Computed values

rhombohedral HgBa2B2O6 (space group R-3m) | r2SCAN meta-GGA | calculated band gap 2.15 eV
trigonal GaInSb2 (space group P3m1) | DFT-LDA (remark: without LO-TO splitting) | top zone-centre optical mode 215 cm^-1
monoclinic Co8Si3Ge (space group Pm), uniaxially strained by -3% along [010] | MACE-MPA-0 (machine-learned potential) | strain energy 7.475 meV atom⁻¹ | uniaxial normal stress (compression negative) -7.174 GPa
Sn2SeTe, sheet | HSE06 hybrid DFT | electron affinity 3.22 eV
C14 Laves phase TiFe2 (space group P63/mmc) | DFT-LDA | atomic volume 11.5 Å3/atom [experimental value: volume 12.89 Å³/atom (diffraction)]
monoclinic Al5Ti (space group C2/m) | DFT (PBE) | atomic volume 16.4 Å3/atom
orthorhombic Ag2K2GeSe4 (space group Fddd) | DFT (PBEsol) (remark: doubtful: it includes the strain energy of another functional's geometry) | formation energy from the elements -0.59 eV per atom
orthorhombic AlIn2P2Sb (space group Imm2), uniaxially strained by +2% along [001] | SCAN | strain energy 1.822 meV atom⁻¹ | uniaxial normal stress (compression negative) 1.241 GPa